Simulation summary

- beta-potassium chromate: rev-vdW-DF2 a 7.641 Å, cell parameter along the b axis 5.868 Å, unit-cell edge length c 10.346 Å; vs expt.: a = 7.663, b = 5.922, c = 10.388 Å (diffraction, on the paper's own axes)
- manganese(II,III) oxide in I4₁/amd, #141: PBE+U (remark: the highest of several in any direction) wavenumber of the LO mode at the zone centre 653 1/cm
- Pb₂NbO₂(SeO₃)₂Cl in P2₁, #4: HSE06+D3 a 8.440 Å, cell parameter along the b axis 5.384 Å, unit-cell edge length c 10.677 Å, β 111.57 °
- rocksalt niobium carbide in Fm3̄m, #225: DFT-LDA a 4.427 Å; vs expt.: a = 4.461 Å (γ, fcc (rock-salt))
- γ-tungsten trioxide: PBE+U E_f -2.22 eV/atom; vs expt.: formation enthalpy -842.7 kJ/mol (monoclinic, 298 K)
- MgCu2-type ZrFe₂: revTPSS C33 250 GPa, C44 96.2 GPa, C66 96.2 GPa
- Pb₅S₂I₆ in C2/m, #12: HSE06 hybrid DFT calculated energy band gap 2.55 eV; vs expt.: optical gap 2.0 eV (single crystal, 298 K, approximate value, reflectance)
- bismuth telluroiodide in P3m1, #156: HSE06+D3 low-frequency dielectric constant 27.4
- zinc-blende InP in F-43m, on the r2SCAN+rVV10 structure: r2SCANh calculated smallest direct band-gap energy Eg,dir 1.55 eV; vs expt.: band gap 1.35 eV (sphalerite, at Γ)
- lithium lutetium fluoride in I4₁/a, #88: revPBE+D3 C33 157 GPa, C44 37.7 GPa, C66 22.9 GPa
- alpha-Al2O3 in R-3c: MS2 a 4.758 Å, unit-cell edge length c 12.970 Å; vs expt.: a = 4.76 Å (α, powder, X-ray diffraction)
- L12 PtCu₃: SCAN E_f -0.18 eV/atom; vs expt.: formation enthalpy -43.2 kJ/mol, or -0.112 eV per atom
- α-MgH2 in P42/mnm: HSE06 hybrid DFT calculated smallest direct band-gap energy Eg,dir 5.75 eV
- LiGaO2 in Pna21: revPBE+D3 a 5.410 Å, cell parameter along the b axis 6.352 Å, unit-cell edge length c 5.027 Å; vs expt.: a = 5.402, b = 6.372, c = 5.007 Å (orthorhombic wurtzite-like, 300 K, Pna21 setting, on the paper's own axes)
- scheelite strontium tungstate in I4₁/a, #88, structure from r2SCAN relaxation: HSE06 hybrid DFT calculated energy band gap 6.06 eV
- Ti₄Ni₂O in Fd3̄m, #227: vdW-DF2 compression modulus 152 GPa
- RbBa₂P₅O₁₅ in Pc, #7, structure from r2SCAN relaxation: r2SCAN0 calculated smallest direct band-gap energy Eg,dir 8.27 eV
- B20 cobalt monosilicide: rev-vdW-DF2 average volume per atom 10.8 Å^3/atom
- skutterudite LaRu₄P₁₂: HSEsol compression modulus 196 GPa; vs expt.: bulk modulus 172 GPa (powder, high-pressure synchrotron XRD)
- calcite-type magnesium carbonate: rVV10 E_f -2.19 eV/atom; vs expt.: formation enthalpy -1095.8 kJ/mol, or -2.2714 eV/atom (magnesite, 298.15 K)
- perovskite rubidium cobalt fluoride: revTPSS a 4.137 Å; vs expt.: a = 4.127 Å
- matlockite-type BaClF in P4/nmm: LAK a 4.431 Å, unit-cell edge length c 7.273 Å; vs expt.: a = 4.39, c = 7.23 Å (E0_1 type)
- KOs2O6 in Fd-3m: r2SCAN+D4 average volume per atom 14.2 Å^3/atom; vs expt.: volume 14.25 Å³/atom (diffraction)
- orthorhombic SrPbO3 in Pnma: optB88-vdW average volume per atom 15.2 Å^3/atom; vs expt.: volume 14.54 Å³/atom (diffraction)
- Y-124 in Cmmm, #65: r2SCAN+U net magnetic moment μ 0.07 Bohr magnetons per atom
- lithium fluoride: DFT-LDA a 3.909 Å; vs expt.: a = 4.028 Å (single crystal, from 2d of (200))
- BaHo₂ZnO₅ in Pnma, #62: DFT (PBEsol) clamped-ion dielectric permittivity ε(∞) 4.62
- BaSn₅ in P6/mmm, #191: AM05 longitudinal sound velocity 3.06 km/s, shear wave velocity 1.63 km/s, Debye temperature θD 174 K; vs expt.: Debye temperature 182.5 K (hexagonal, AlB2-derived variant, single crystal, calorimetric, relaxation heat capacity)
- CsCeCdSe₃ in Cmcm, #63, using the r2SCAN-rVV10 relaxed structure: r2SCAN0 calculated energy band gap 4.07 eV; vs expt.: band gap 2.4 eV (orthorhombic)
- potassium disilicate in Cc, #9: optB88-vdW calculated smallest direct band-gap energy Eg,dir 4.44 eV
- C14 HfAl₂: MS2 a 5.210 Å, unit-cell edge length c 8.636 Å; vs expt.: a = 5.244 Å (MgZn2 type (C14))
- wurtzite GaN in P63mc: PBE+D3 (remark: without LO-TO splitting) highest optical phonon frequency at Γ 674 1/cm; vs expt.: highest zone-centre phonon 692 cm⁻¹ (300 K, inelastic x-ray scattering)